Computed values

[PBE+U] lithium vanadium tungsten oxide Li2V3WO8 [C2/c]: ΔE_f = -2.43 eV/atom
[r²SCAN] magnesium cadmium lead oxide MgCdPb2O4 [Pm]: crystal density = 6.971 g/cm³, mean nearest-neighbour distance = 2.083 Å, unit-cell edge length a = 5.261 Å, length of lattice vector b = 3.536 Å, lattice parameter c = 7.922 Å, β (conventional cell) = 96.00 °
[r²SCAN] potassium bismuth zirconium oxide KBiZr2O6 [C2/m]: mean atomic volume = 18.3 Å3/atom
[PBE] silicon monophosphide, isolated sheet, constrained to the GeP lattice: E_vac − E_VBM = 5.73 eV
[PET-MAD-S 1.6 (machine-learned potential)] MgCu3S2Se2 [P3m1]: wavenumber of the lowest-lying optical phonon at the Brillouin zone centre (negative if imaginary) = 43.31 cm^-1
[MACE-MPA-0+D3(BJ) (machine-learned potential)] lanthanum yttrium aluminum oxide LaYAl2O6 [R32]: mean atomic volume = 10.6 Å3/atom
[PBE] NiFe intermetallic [R-3m], -1.6% (0001) biaxial strain: magnetization M = 1.57 Bohr magnetons per atom [measured: unstrained Fe0.5Ni0.5 (alloy, Fm-3m): saturation moment per atom 1.65 μB (magnetisation)]
[WC] Co [Im-3m]: mean atomic volume = 10.6 Å3/atom [measured: Co (Fm-3m): volume 11.13 Å³/atom (diffraction)]